In experiments on InN (F-43m), the highest zone-centre phonon is 457 cm⁻¹ (film, Raman scattering). At the SevenNet-0 (machine-learned potential) level, rock-salt InN (space group Fm-3m) (+1.5% biaxial strain in the (001) plane) (remark: without LO-TO splitting) shows a top optical phonon of 340 cm-1.
Measurements on Si0.5Ge0.5 (diamond-type random alloy, Fd-3m) find a highest zone-centre phonon of 490 cm⁻¹ (film, 300 K, Raman scattering). According to GGA-PBE, zincblende SiGe (space group F-43m, no. 216) (+1% (001) biaxial strain, out-of-plane dimension fixed) (remark: without LO-TO splitting) has a top optical phonon of 390 cm-1.